* ordered SrGa1.5Al2.5 in #3, uniaxial [001] strain of -3.6%, laterally clamped: TPSS computed VBM–CBM gap 0.00 eV
* ordered Hf0.5Ti0.5O2 in #113, uniaxially strained by +0.5% along [100]: GGA-PBE computed VBM–CBM gap 2.27 eV; vs experimental value: Hf0.5Ti0.5O2 (orthorhombic, Pbcn): optical gap = 3.42 eV (film, as deposited, indirect allowed transition, XPS Hf:Ti 0.48:0.52, optical absorption)
* lithium orthothiophosphate in #121, P = 5 GPa: GW (G0W0@PBE) computed VBM–CBM gap 4.15 eV
* GeSi2N4 in P21/m, +0.8% biaxial strain in the (001) plane: GLLB-SC computed VBM–CBM gap 5.17 eV
* NaBi in P4/mmm: GGA-PBE computed VBM–CBM gap 0.00 eV; vs experimental value: band gap = 0 eV (L1_0, a metal, no gap)
* B1 Ga1 P2 in #115, fixed InBP2 cell: r²SCAN computed VBM–CBM gap 0.57 eV
* o-hafnia in #29: HSE06@PBE computed VBM–CBM gap 6.23 eV; vs experimental value: HfO2 (monoclinic, P21/c): band gap = 5.8 eV
* HfPdTe4 in P-3m1: rev-vdW-DF2 computed VBM–CBM gap 0.00 eV
* CdMg7 in P-6m2: r²SCAN computed VBM–CBM gap 0.00 eV
* α-LiFeO2-type lithium indium oxide, biaxially strained by -2.4% in the (001) plane: GGA-PBEsol computed VBM–CBM gap 1.81 eV; vs experimental value: unstrained LiInO2 (tetragonal, I41/amd): band gap = 4.0 eV (powder, UV-vis diffuse reflectance)
* rock-salt lead(II) selenide in #225, uniaxially strained by -3% along [111]: HSE06@PBE computed VBM–CBM gap 0.47 eV; vs experimental value: unstrained PbSe (halite, Fm-3m): band gap = 0.27 eV
* In2 P3 Tl1 in #156, uniaxially strained by +4.5% along [1-100]: GGA-PBEsol computed VBM–CBM gap 0.00 eV
* Cd1 O8 Sn7 in #8: rev-vdW-DF2 (remark: doubtful: the gap is so narrow that the bands may be crossed or inverted) computed VBM–CBM gap 0.13 eV
* Pb2 Sn1 Sr1 in #123, P = 1.5 GPa: GGA-PBEsol computed VBM–CBM gap 0.00 eV
* vanadium(II) fluoride in #136, biaxially strained by +0.5% in the (001) plane: r2SCAN0 computed VBM–CBM gap 4.26 eV
* zinc-blende Si0.5Ge0.5, biaxially strained by +1.6% in the (110) plane: GGA-PBEsol computed VBM–CBM gap 0.34 eV; vs experimental value: Si0.5Ge0.5 (alloy, amorphous): optical gap = 1.45 eV (film, hydrogenated a-Si,Ge:H, about 50 at.% Ge, glow discharge, Tauc plot)